{"compound": "K2PdS2", "space_group": "Pbam", "method": "OFR2", "calculated E_g^dir [eV]": 1.614}
{"compound": "SnO2", "space_group": "Fd-3m", "method": "DD-r2SCANH", "calculated E_g^dir [eV]": 5.048, "experiment": "SnO2 (tetragonal, P42/mnm): band gap 3.6 eV"}
{"compound": "Ca3YNP2", "space_group": "Immm", "method": "QSGW", "calculated E_g^dir [eV]": 2.174}
{"compound": "ordered Mg0.4Zn0.6S0.4Se0.6", "space_group": "Imm2", "system": "+1% biaxial strain in the (010) plane", "method": "GGA-PBEsol", "calculated E_g^dir [eV]": 1.766}
{"compound": "ordered Hg0.2Mg0.8S", "space_group": "I-4", "system": "+1.5% uniaxial strain along [110]", "method": "HSE12", "calculated E_g^dir [eV]": 3.740}
{"compound": "Al3BP3Sb", "space_group": "Amm2", "method": "DD-RSH-CAM", "calculated E_g^dir [eV]": 1.518}
{"compound": "Cs2SO3", "space_group": "P-3m1", "method": "GGA-PBEsol", "calculated E_g^dir [eV]": 4.387}
{"compound": "C8H10", "space_group": "P21/c", "system": "at 4 GPa", "method": "OFR2", "calculated E_g^dir [eV]": 4.028}
{"compound": "HfPd2Se6", "space_group": "C2/m", "system": "+1% biaxial strain in the (010) plane", "method": "HISS", "calculated E_g^dir [eV]": 1.241}
{"compound": "Mg2MoO5", "space_group": "Cmcm", "system": "at 15 GPa", "method": "GGA-PBEsol", "calculated E_g^dir [eV]": 2.071}
{"compound": "CsNa2P", "space_group": "Fm-3m", "method": "GW (G₀W₀@HSE06)", "calculated E_g^dir [eV]": 2.265}
{"compound": "CdS", "space_group": "R-3m", "method": "rev-vdW-DF2", "calculated E_g^dir [eV]": 0.631, "experiment": "CdS (P63mc): band gap 2.42 eV (bulk)"}
{"compound": "K3Na2AuO2Te", "space_group": "P-4m2", "system": "-2% biaxial strain in the (001) plane", "method": "RS-DDH+SOC", "calculated E_g^dir [eV]": 3.808}
{"compound": "CsAu", "space_group": "Pm-3m", "system": "at 8 GPa", "method": "GW (G₀W₀@PBE)", "calculated E_g^dir [eV]": 1.086}
{"compound": "Mg2PN3", "space_group": "Cmc21", "system": "+1.2% biaxial strain in the (100) plane", "method": "SCAN", "calculated E_g^dir [eV]": 4.994}
{"compound": "CdI2-type SiS2", "system": "at 4 GPa", "method": "rev-vdW-DF2", "calculated E_g^dir [eV]": 1.987}
{"compound": "SrCaMg4O6", "space_group": "C2/m", "method": "DD-RSH-CAM", "calculated E_g^dir [eV]": 6.566}
{"compound": "chalcopyrite AgAlS2", "system": "+2% biaxial strain in the (100) plane", "method": "GGA-PBEsol", "calculated E_g^dir [eV]": 1.738, "experiment": "unstrained AgAlS2 (chalcopyrite, I-42d): band gap 3.13 eV"}
{"compound": "KAg3CdC6N6", "space_group": "P312", "system": "+1.5% biaxial strain in the (0001) plane, other dimensions held", "method": "mBJ", "calculated E_g^dir [eV]": 3.260}
{"compound": "CH7N7O4", "space_group": "Pc", "method": "DD-r2SCANH", "calculated E_g^dir [eV]": 6.038}
{"compound": "PbCdSn2SeS3", "space_group": "Cm", "method": "HSE12s", "calculated E_g^dir [eV]": 0.976}
{"compound": "Ag3PS4", "space_group": "I-42m", "system": "-3% biaxial strain in the (001) plane, other dimensions held", "method": "SCAN+rVV10", "calculated E_g^dir [eV]": 1.875, "experiment": "unstrained Ag3PS4 (Pmn21): optical gap 2.43 eV (at room temperature, by diffuse reflectance)"}
{"compound": "Nb3TeI7", "space_group": "P3m1", "system": "+1.6% uniaxial strain along [11-20], other dimensions held", "method": "r2SCANh", "calculated E_g^dir [eV]": 1.180}
{"compound": "CaHgPH", "space_group": "R-3m", "method": "HSE12", "calculated E_g^dir [eV]": 1.705, "direction-averaged hole mass m_h (harmonic mean) [m₀]": 0.170}
{"compound": "ordered WTe0.25S1.75", "space_group": "R3m", "method": "rev-vdW-DF2", "calculated E_g^dir [eV]": 1.513}
{"compound": "C16H4Br4N4", "space_group": "P-1", "method": "CAM-B3LYP+SOC", "calculated E_g^dir [eV]": 4.923}
{"compound": "Cu2ZnO4", "space_group": "I41/a", "system": "-1.2% biaxial strain in the (001) plane", "method": "GGA-PBEsol", "calculated E_g^dir [eV]": 0.675}
{"compound": "ordered CsPbI0.75Cl2.25", "space_group": "Pm", "method": "mBEEF", "calculated E_g^dir [eV]": 3.191}
{"compound": "Sn3TiSSe7", "space_group": "Cm", "method": "mBEEF", "calculated E_g^dir [eV]": 0.729}
{"compound": "BaSr3O8", "space_group": "Pmm2", "system": "+2.25% shear strain between [001] and [100]", "method": "DD-r2SCANH", "calculated E_g^dir [eV]": 6.478, "optical transition energy (median) [eV]": 13.61}
{"compound": "ordered Sc0.4Al0.4Ga0.2N", "space_group": "R-3m", "method": "evGW0@r2SCAN", "calculated E_g^dir [eV]": 3.729}
{"compound": "Cs2PdF6", "space_group": "Fm-3m", "system": "on the lattice of Fr2PdF6", "method": "r²SCAN", "calculated E_g^dir [eV]": 2.811}